Crystal, Space group, Case, Method, Remark, Result, experimental value
tetragonal ordered Ta₀.₂₅Nb₀.₇₅Zn, #107, -, PBEsol, -, density of states N(E) averaged over approximately EF ± 0.4 eV 0.818 states/eV per atom; maximum phonon frequency at Γ (simulation cell) 219.8 cm⁻¹; mixing enthalpy with respect to P4/nmm TaZn and P4/nmm NbZn 0.352 meV atom⁻¹, -
orthorhombic CaEuFe₄Si₄, #65, -, r2SCAN, doubtful: it relaxed to a cell whose proportions differ from the given one's by over 8%, net magnetization 1.52 μB/atom, -
monoclinic MnGeCl₄, #12, "neutral H interstitial (Hᵢ), 36-atom host supercell", r2SCAN+rVV10, -, net spin magnetisation per cell 29 μ_B; maximum local spin moment 4.477 μ_B, -
hexagonal BaAl₂O₄, #182, -, LDA, doubtful: it includes the strain energy of another functional's geometry, E_form -3.41 eV atom⁻¹, "BaAl2O4 (P63): formation enthalpy -2324 kJ/mol (298 K, Kubaschewski's thermochemical tables)"
monoclinic Sn₅Te₆, #12, "(110) face, 18.6 Å thick layer", PBEsol, -, specific surface energy 0.26 J/m², -
tetragonal KGaPo₂, #140, -, r2SCAN+D3(BJ)-ATM, -, E_form -0.65 eV atom⁻¹, -
monoclinic ordered Ga₀.₅Al₂.₅N₂P, #8, "neutral missing P atom (v_P) (site 2 of 2), 24-atom host supercell", r2SCAN, -, average outward displacement of the defect's nearest neighbors -0.151 Å; maximum atomic displacement in the host lattice 0.300 Å, -
CaCr2HfO6, R3, -, DD-r2SCANH, -, calculated width of the largest electronic gap close to EF 4.708 eV; calculated E_LUMO − E_HOMO 4.708 eV; maximum local spin moment 2.576 μ_B, -
monoclinic MnAlB, #12, "(010) face, 4.4 Å thick layer", PET-OMat-S (machine-learned potential), -, specific surface energy 2.15 J/m², -
HgS, P42/mnm, "(110) surface, 12.7 Å film", HSEsol+SOC, doubtful: it includes the strain energy of another functional's geometry, specific surface energy 0.24 J/m², -
monoclinic Ba₂Ir₂BSn₂, #12, "Pb substitutional on Sn (Pb_Sn), 1 out of 8", r2SCAN+rVV10, -, density of states N(E) averaged over approximately EF ± 0.4 eV 0.393 states/eV per atom, -
monoclinic La₃ScAs₄Te₄, #6, -, vdW-DF3-opt2, doubtful: it includes the strain energy of another functional's geometry, mixing enthalpy with respect to Pnma ScAsTe and Pnma LaAsTe 20.13 meV atom⁻¹, -
A15 Nb3Si, Pm-3n, "Mn substituting for Nb, 1 in 24", PBEsol, -, substitution energy 0.12 eV, -
ZrRhGa, P-62m, "(10-10) surface, 18.7 Å film", r2SCAN, -, work function 4.02 eV, -
tetragonal TiNbGe, #129, -, PBEsol, -, density of states N(E) averaged over approximately EF ± 0.2 eV 0.629 states/eV per atom; Hill shear modulus 75.76 GPa; polycrystalline Young's modulus (Hill) 197.9 GPa; stiffness matrix element C11 230.0 GPa; stiffness matrix element C12 169.3 GPa; stiffness matrix element C13 99.93 GPa, -
rhombohedral Sr₃GeN₃, #148, "P substitutional on Ge (P_Ge), 1 out of 6", r2SCAN, -, net spin magnetisation per cell 1 μ_B; maximum local spin moment 0.016 μ_B, -
Y5SnSe4, I4/m, "Te substituting for Se, 1 in 12", PBEsol, -, density of states N(E) averaged over approximately EF ± 0.4 eV 0.411 states/eV per atom, -
IrO2, P42/mnm, "Mn substituting for Ir, 1 in 8", TM, -, density of states N(E) averaged over approximately EF ± 0.4 eV 0.455 states/eV per atom; spin polarisation near the Fermi level 2.26 %; net spin magnetisation per cell 2.084 μ_B; maximum local spin moment 2.514 μ_B, -
orthorhombic ZrPd₂Si₂, #36, -, PBEsol, -, density of states N(E) averaged over approximately EF ± 0.4 eV 0.399 states/eV per atom, -
orthorhombic TiNb₃Ir₄Co₄, #44, -, r2SCAN, -, mass density 13.52 g cm⁻³; average nearest-neighbour interatomic distance 2.501 Å; cell length a 4.205 Å; lattice parameter b 10.68 Å; unit cell dimension c 7.283 Å; mean Nb–neighbor distance (11 nearest neighbors) 2.662 Å, -
MnPbTeO6, P312, -, LDA+U, not the ground state, net magnetization 0.33 μB/atom, -
tetragonal AuCu₂GaTe₄, #121, -, r2SCAN, -, cell length a 6.044 Å; unit cell dimension c 11.95 Å, -
Sc4GeCBi, P21/m, "Cd substituting for Bi, 1 in 4", r2SCAN+SOC, doubtful: it includes the strain energy of another functional's geometry, substitution energy 1.11 eV, -
monoclinic RbMgMnCl₆, #5, "(100) face, 6.5 Å thick layer", HSEsol, -, maximum local spin moment 3.768 μ_B, -